DFT results

* Al₂Mg₃Si₃O₁₂ (No. 230): PBEsol, harmonic, on the crystal relaxed again in that (remark: without LO-TO splitting) top optical phonon 1038 cm-1
* perovskite YTiO3 (Pnma): PET-OMat, harmonic, on a structure that the potential relaxed and DFT didn't (remark: without LO-TO splitting) top optical phonon 507 cm-1; vs measured: highest zone-centre phonon = 650 cm⁻¹ (single crystal, 80 K, polarized Raman scattering)
* AlTa₄C₃ MAX phase: r2SCAN+D3 (remark: without LO-TO splitting) top optical phonon 688 cm-1; vs measured: highest zone-centre phonon = 685 cm⁻¹ (α, highest Raman-active mode, E1g, Raman spectroscopy)
* Mo₂FeRbO₈ (No. 164): BEEF-vdW (remark: without LO-TO splitting) top optical phonon 919 cm-1
* NaCl-type KBr: vdW-DF2 (remark: without LO-TO splitting) top optical phonon 116 cm-1; vs measured: KBr (Fm-3m): highest zone-centre phonon = 115 cm⁻¹ (film, far-infrared transmission)
* CsCl-type CsBr (Pm-3m): revPBE (remark: without LO-TO splitting) top optical phonon 39 cm-1; vs measured: highest zone-centre phonon = 76.39 cm⁻¹ (measured phonon dispersion)
* PtSe₂ (No. 164): rev-vdW-DF2 (remark: without LO-TO splitting) top optical phonon 213 cm-1
* Al₂ZnO₄ spinel: r²SCAN (remark: without LO-TO splitting) top optical phonon 781 cm-1; vs measured: highest zone-centre phonon = 758 cm⁻¹ (single crystal, Raman)
* ilmenite TiNiO₃ (No. 148): optB86b-vdW (remark: without LO-TO splitting) top optical phonon 656 cm-1; vs measured: highest zone-centre phonon = 705 cm⁻¹ (powder, Raman spectroscopy)
* mcconnellite (CrCuO₂): revPBE (remark: without LO-TO splitting) top optical phonon 634 cm-1; vs measured: highest zone-centre phonon = 702.7 cm⁻¹ (3-layer polytype, powder, Raman)
* γ-CuBr (No. 216): r2SCANh (remark: without LO-TO splitting) top optical phonon 133 cm-1; vs measured: highest zone-centre phonon = 135 cm⁻¹ (77 K, inelastic neutron scattering)
* chalcopyrite-type SnZnP₂: r2SCANh (remark: without LO-TO splitting) top optical phonon 363 cm-1
* chalcopyrite CdSiP₂: optB86b-vdW (remark: without LO-TO splitting) top optical phonon 467 cm-1
* Cu3N (Pm-3m): HSEsol (remark: without LO-TO splitting) top optical phonon 692 cm-1; vs measured: Cu3N (cubic anti-ReO3, Pm-3m): highest zone-centre phonon = 629.1 cm⁻¹ (film, FTIR reflectivity and transmissivity)
* zinc-blende MnS: HSEsol (remark: without LO-TO splitting) top optical phonon 291 cm-1; vs measured: MnS (rock salt, Fm-3m): highest zone-centre phonon = 185 cm⁻¹ (infrared reflectance)
* diamond-cubic Ge: PBE+D3 (remark: without LO-TO splitting) top optical phonon 285 cm-1; vs measured: highest zone-centre phonon = 300.7 cm⁻¹ (diamond, single crystal, 298 K, Raman scattering)
* B2 TlBr: rev-vdW-DF2 (remark: without LO-TO splitting) top optical phonon 41 cm-1; vs measured: zone-centre TO phonon = 43 cm⁻¹ (table mostly at 300 K)
* orthorhombic Nb₂Bi₂SrO₉: AM05 (remark: without LO-TO splitting) top optical phonon 865 cm-1
* spinel Cr₂CdO₄ (No. 227): optB88-vdW (remark: without LO-TO splitting) top optical phonon 657 cm-1; vs measured: highest zone-centre phonon = 647 cm⁻¹ (cubic spinel, single crystal, 290 K, Raman scattering)
* rock-salt BaO: HSEsol (remark: without LO-TO splitting) top optical phonon 106 cm-1; vs measured: highest zone-centre phonon = 146 cm⁻¹ (infrared TO mode)
* tetragonal KHF₂: optB86b-vdW (remark: without LO-TO splitting) top optical phonon 1472 cm-1; vs measured: highest zone-centre phonon = 1450 cm⁻¹ (infrared absorption between 90 and 293 K)
* SbSeI (No. 62): HSE06 (remark: without LO-TO splitting) top optical phonon 231 cm-1; vs measured: SbSeI (Pnma): highest zone-centre phonon = 206 cm⁻¹ (film, Raman scattering)
* 1T-PtS₂: vdW-DF3-opt2 (remark: without LO-TO splitting) top optical phonon 327 cm-1; vs measured: PtS2 (P-3m1): highest zone-centre phonon = 343 cm⁻¹ (film, Raman)
* stibnite-type Bi₂S₃: HSE06 (remark: without LO-TO splitting) top optical phonon 314 cm-1